Simulation summary

V$_6$CO$_2$ (P-31m) | PBEsol+DMFT | theoretical band gap: 0.00 eV
AlB2-type ZrB$_2$, under +6.75% shear between [11-20] and [1-100] | DFT-LDA | theoretical band gap: 0.00 eV
Cs4TeSeS4 (Cm) | HSE | theoretical band gap: 2.18 eV
alpha-HgS, +1.5% uniaxial deformation along [0001] | HSE06+D3(BJ) | theoretical band gap: 2.27 eV [experiment: unstrained HgS (α (cinnabar), P3121): band gap 2.03 eV (298 K, direct)]
CaRhNiGe2 (I-4m2) | HSE | theoretical band gap: 0.00 eV
ZnAlBO$_4$ (I-4), at 12 GPa | DD-r2SCANH | theoretical band gap: 8.58 eV
TiAgAl$_2$ (P4/mmm) | MS2 | theoretical band gap: 0.00 eV
HfGe$_3$O$_8$ (P2/m) | DD-PBE0 | theoretical band gap: 4.04 eV
InAl3TeSe3 (Cm) | HSE06+D3(BJ) | theoretical band gap: 1.52 eV
Cu4SnTe4 (I-42m) | GGA-PBEsol | theoretical band gap: 0.00 eV
ordered IrIn$_{0.5}$Ga$_{0.5}$ (P4/mmm) | r2SCAN+SOC | theoretical band gap: 0.00 eV
ZnTe (P6422), +0.75% uniaxial strain along [0001] | WC | theoretical band gap: 0.52 eV [experiment: unstrained ZnTe (cubic, F-43m): band gap 2.2 eV (298 K)]
Li3Ag2AuAt6 (P31m) | HSE | theoretical band gap: 1.79 eV
ordered TaAs$_{0.5}$P$_{0.5}$ (Pmc2$_1$) | AM05 | theoretical band gap: 0.00 eV
NaAg$_2$ScCl$_6$ (R3) | RS-DDH | theoretical band gap: 5.49 eV
GeSi3 (P-4m2) | HSE | theoretical band gap: 1.09 eV
NiAs-type BaO | WC | theoretical band gap: 2.32 eV [experiment: BaO (Fm-3m): band gap 3.8 eV]
MnNi$_5$ (Cmmm), under +3.38% shear between [100] and [010] | HSE | theoretical band gap: 0.00 eV
LiNb3O8 (C2/c) | AM05 | theoretical band gap: 3.01 eV [experiment: LiNb3O8 (P21/c): band gap 3.89 eV (powder, optical absorption edge)]
D022 VPt3 (I4/mmm), +1.5% uniaxial strain along [110], other dimensions held | GGA-PBEsol | theoretical band gap: 0.00 eV
ordered PtSe$_{0.5}$S$_{0.5}$ (Fmmm), under uniaxial strain of -2.25% in the [100] direction, other dimensions fixed | GGA-PBEsol (remark: doubtful: two programs disagree under PBEsol) | theoretical band gap: 0.23 eV
PbGe$_2$Br$_6$ (C2/m) | DD-r2SCANH | theoretical band gap: 5.52 eV
SnSiO4 (Cmmm), -4.5% biaxial strain in the (001) plane, other dimensions held | GW (G0W0@r2SCAN) | theoretical band gap: 6.21 eV
Sc$_2$S$_2$Se (R-3m) | HSE06+D3 | theoretical band gap: 2.75 eV
Sc$_2$PdAl$_6$ (P-3m1) | HSE | theoretical band gap: 0.00 eV
Y$_4$ZnAl$_3$ (P4/mmm) | rev-vdW-DF2 | theoretical band gap: 0.00 eV
ordered Cd$_{0.75}$Hg$_{0.25}$Te (P3m1) | RS-DDH | theoretical band gap: 0.87 eV [experiment: Cd0.75Hg0.25Te (alloy, F-43m): optical gap 1.03 eV (film, electrodeposited, annealed at 300 C, optical absorption)]
VTeCl (C2/m) | DFT-LDA | theoretical band gap: 0.00 eV
Cu3VS2Te2 (Cmm2) | mBEEF | theoretical band gap: 0.75 eV
TlAlPAs (Cm), in the InAlPAs lattice | HSE | theoretical band gap: 1.03 eV
BaCaSe2 (P63/mmc), on the lattice of BaCaS2 | DD-RSH-CAM | theoretical band gap: 2.79 eV
BSi2Sb (I-42d) | HSE (remark: doubtful) | theoretical band gap: 0.24 eV